First-principles data

epsilon-FeSi-type NiSi was studied in LAK, where its density of states within about 0.4 eV of the Fermi energy equals 0.321 states/eV per atom.
Within HSE06, a (101̄0) slab of B4 MgO (film 11.4 angstroms in thickness) is found to have a VBM depth below vacuum of 6.55 eV. Experimentally, MgO (Fm-3m) has an ionisation energy of 6.7 eV (MIES).
Within PBEsol, baddeleyite-type NbNO is found to have an a of 4.952 Å, a b of 5.018 Å, a unit-cell edge length c of 5.167 Å and a conventional-cell β of 99.94 degrees. In the lab, NbNO (P21/c) shows a = 4.97, b = 5.033, c = 5.193 Å (298 K, X-ray diffraction, on the paper's own axes).
N on the C site (site 1 of 4) in orthorhombic HfSi₅C₄Ge₂ (Pmm2, #25) (25% N-doped) was studied in LAK, where its density of states within about 0.4 eV of the Fermi energy equals 0.231 states/eV per atom.